First-principles data

Within GW (G₀W₀@HSE06), the gallium niobium oxide GaNbO4 (space group I-4, No. 82) (+1% uniaxial strain along [110]) is found to have a computed band gap of 7.56 eV.
Within rSCAN, intermetallic HfRu2Ti (space group P4/mmm, No. 123) (remark: doubtful) is found to have a mean Fermi velocity of 6.966 10⁵ m/s.
the magnesium mercury zinc selenide MgHg2ZnSe4 (space group R3m, No. 160) (on the lattice of MgHg2ZnS4) was studied in HISS (remark: without LO-TO splitting), where its highest zone-center phonon equals 365 cm-1.
Within mBEEF, the thallium bismuth telluride Tl3BiTe4 (space group I4/mmm, No. 139) is found to have a density of states within about 0.2 eV of the Fermi level of 0.458 states/eV per atom.
Within EAM (force field), W2AuPd3 (space group Pmm2) (+2.4% uniaxial strain along [001], other dimensions held) is found to have a lowest optical phonon at the zone centre (negative if imaginary) of 22.07 cm⁻¹.
Within PET-OMat-S (machine-learned potential), In3GaAs3Sb (space group R3m, No. 160) is found to have an elastic constant C44 of 22.66 GPa, a Poisson's ratio (Hill average) of 0.268, a Vickers hardness (empirical estimate) of 3.913 GPa, a longitudinal speed of sound in a polycrystal of 3.926 km/s, a transverse speed of sound in a polycrystal of 2.209 km/s and an elastic Debye temperature of 236.2 K.
Within r2SCAN+SOC, NaIr2 (space group Fd-3m) is found to have a density of states within about 0.2 eV of the Fermi level of 1.012 states/eV per atom.
Within CHGNet 0.3.0+D3(BJ) (machine-learned potential), Te2Se (space group P63mc) (at 6 GPa) (remark: without LO-TO splitting) is found to have a highest zone-center phonon of 160 cm-1.
Within r²SCAN, the lanthanum copper silicide LaCuSi (space group P-6m2, No. 187) is found to have a volume of 21.4 Å³/atom. Experiment gives LaCuSi (P63/mmc) a volume of 21.41 Å³/atom (diffraction).
Within MACE-MPA-0 (machine-learned potential), CsKSbH (space group P3m1, No. 156) is found to have a shear modulus (Hill average) of 6.30 GPa, a Young's modulus (Hill average) of 16.23 GPa, an elastic constant C11 of 22.70 GPa, an elastic constant C12 of 9.86 GPa, an elastic constant C13 of 6.73 GPa and an elastic constant C33 of 23.63 GPa.
Within PET-OMat-S (machine-learned potential), MgCd2Se2Te (space group Imm2) is found to have a formation energy of -0.74 eV/atom.
Within DFT-LDA, intermetallic Ti3Rh (space group Fm-3m, No. 225) (remark: not the ground state) is found to have a volume of 14.5 Å³/atom.
Within GGA-PBEsol, intermetallic MgPd3Ag2 (space group P-3m1, No. 164) (remark: without LO-TO splitting) is found to have a highest zone-center phonon of 254 cm-1.
Within r²SCAN, Li2CuSbS4 (space group I-4) is found to have a density of 3.249 g/cm³, a mean distance to the nearest neighbour of 2.341 Å, a lattice constant a of 5.593 Å, a lattice constant c of 10.70 Å, a mean distance from Cu to its 4 nearest neighbours of 2.293 Å and a mean distance from Li to its 4 nearest neighbours of 2.443 Å.
Si3Ge7 (space group R3m) was studied in GFN1-xTB (tight binding), where its computed band gap equals 0.22 eV.
Ga2AlSbAs2 (space group C222, No. 21) was studied in AM05, where its formation energy equals 0.01 eV/atom.